Calculated properties

Bi$_{13}$As$_2$ (bismuth arsenide) in C2/m, monoclinic; r2SCAN+rVV10; density: 9.60 g/cm³; cohesive energy: 2.56 eV/atom; states at Fermi level: 0.472 per eV per atom
Au$_2$S (gold sulfide) in Pn$\bar{3}$m, cubic; r2SCAN+rVV10; volume: 24.1 Å³ per atom; vs observed: volume 21.09 Å³/atom (diffraction)
VO2 in C2/m, (201) surface; r²SCAN; work function: 5.84 eV; vs observed: VO2 (P21/c): work function 4.81 eV
(110)-oriented PtSbSe surface in P2$_1$3, cubic; DFT-LDA; work function: 5.20 eV
RbTaO3 in R3m; r²SCAN; magnetic moment: 0.00 μB per atom
NaBa$_4$Be$_2$Zr$_2$B$_6$O$_{18}$Cl$_3$ in P4$_2$nm, tetragonal; r2SCAN, of the electrons alone, at long wavelengths; birefringence: 0.021; refractive index: 1.716
LaNdAl$_2$O$_6$ (lanthanum neodymium aluminum oxide) in R32, rhombohedral; r²SCAN; shear modulus: 109 GPa; Young's modulus: 277 GPa
AlN in Fm-3m; r2SCAN+rVV10; lattice thermal conductivity along a at 300 K by the Boltzmann equation in r2SCAN: 79.52 W/(m K); lattice thermal conductivity along b at 300 K by the Boltzmann equation in r2SCAN: 79.52 W/(m K); lattice thermal conductivity along c at 300 K by the Boltzmann equation in r2SCAN: 79.52 W/(m K); free path beyond which half of the heat is carried at 300 K by the Boltzmann equation in r2SCAN: 67.8 nm; mean lattice thermal conductivity with one isotope of each element at 300 K by the Boltzmann equation in r2SCAN: 79.57 W/(m K); share of the heat-carrying phonons' scattering that is by four-phonon collisions at 300 K by the Boltzmann equation in r2SCAN: 5.4 %; vs observed: AlN (P63mc): thermal conductivity 285 W/(m K) (300 K), thermal conductivity 170 W/(m K) (packaging material)
Cs$_6$Ni$_5$O$_9$(O$_2$) in P$\bar{1}$, triclinic; r2SCAN+U (remark: the magnetic order is undecided); largest atomic moment: 0.81 μB; magnetisation: 0.10 T; lead of parallel spins over the best other order: 0.0 meV per magnetic atom
elpasolite K$_2$NaFeF$_6$; r2SCAN, Reuss's bound at 300 K; Reuss bulk modulus at 300 K by r2SCAN: 43.5 GPa
In5Ta5O4(CN2)F20 in P4/nmm; HSE; calculated band gap: 3.95 eV
SiP in P4$_2$/m, tetragonal, carriers: holes; a thermal average over PBEsol's bands (fitted to HSE06's); holes' conductivity mass on HSE06's bands: 1.018 mₑ
ScAl14N15 in Cmc21; r²SCAN; formation energy: -1.64 eV per atom
La$_3$In$_2$Ga$_3$O$_{12}$ (lanthanum indium gallium oxide) in Ia$\bar{3}$d, cubic; HSE; magnetic moment: 0.00 μB per atom
Cu$_2$MoO$_4$ (copper molybdenum oxide) in P$\bar{1}$, triclinic; r2SCAN+U; bulk modulus: 56 GPa
CuTcO$_4$ (copper technetium oxide) in P3$_1$21, trigonal; r2SCAN+U; volume: 16.6 Å³ per atom